Simulation summary

[HSE06@PBE] orthorhombic Ga3AlSb4 (space group Pmm2, No. 25), -0.75% uniaxial strain along [010]: calculated E_g (direct) = 1.002 eV
[GGA-PBE] CrB-type strontium monosilicide (remark: doubtful): average Fermi velocity = 3.589 10⁵ m/s
[revPBE] monoclinic ZrTi3O8 (space group Cm, No. 8), -2% biaxial strain in the (100) plane (remark: doubtful): harmonic average of the effective mass of holes over crystal directions = 4.591 m_0
[WC] wurtzite gallium monoarsenide (space group P6_3mc, No. 186): calculated E_g (direct) = 0.364 eV [lab value: GaAs (F-43m): band gap 1.42 eV (300 K)]
[PET-OMAD-S (machine-learned potential)] Nb3MoSi8 (space group P2/m): incompressibility = 167 GPa
[MACE-MPA-0 (machine-learned potential)] EuSnN2 (space group P3m1), +1.6% biaxial strain in the (0001) plane, other dimensions held: E(ε) − E(0) = 3.855 meV atom⁻¹, direction-averaged in-plane stress σ_ip (positive for tension) = 2.029 GPa
[GGA-PBE] β-NaS (space group P63/mmc), +0.5% uniaxial strain along [0001]: mean atomic volume = 22.7 Å3/atom [lab value: unstrained NaS (R-3m): volume 26.23 Å³/atom (diffraction)]
[r²SCAN] tetragonal LaNaTa2O7 (space group I-4m2, No. 119): E_form = -3.18 eV per atom
[LDA] monoclinic Cd5Hg3Te8 (space group Pm, No. 6), -3% biaxial strain in the (010) plane: largest Hg–ligand distance in the first coordination shell = 2.791 angstrom, out-of-plane strain ε_⊥ for the (010) orientation = 3.512 %
[LDA] monoclinic AgCuMn2As2 (space group Pm, No. 6): magnetization M = 0.00 μB per atom
[LAK] orthorhombic TaW (space group Cmmm, No. 65), -1.2% biaxial strain in the (001) plane: DOS within ~0.2 eV of E_F = 0.787 states/eV per atom, average Fermi velocity = 5.966 10⁵ m/s, E(ε) − E(0) = 4.332 meV atom⁻¹, direction-averaged in-plane stress σ_ip (positive for tension) = -2.977 GPa
[rVV10] monoclinic GST225 (space group Cm, No. 8) (remark: doubtful: it includes the strain energy of another functional's geometry): E_form = -0.05 eV per atom [lab value: Ge2Sb2Te5 (layered tetradymite-like, P-3m1): formation enthalpy -96.16 kJ/mol (298 K, silver-saturated, extrapolated from 455-505 K, EMF of galvanic cells)]
[PET-OMAD-S (machine-learned potential)] cubic Si3C5 (space group P-43m, No. 215): mean atomic volume = 9.1 Å3/atom
[LAK] Sb2PCl (space group P3m1), at 6 GPa: DOS within ~0.4 eV of E_F = 0.281 states/eV per atom
[HSE06@PBE] WMoO4, sheet: E_vac − E_VBM = 6.85 eV
[EAM (force field)] trigonal TiPd3Al2 (space group P-3m1, No. 164): mean atomic volume = 16.5 Å3/atom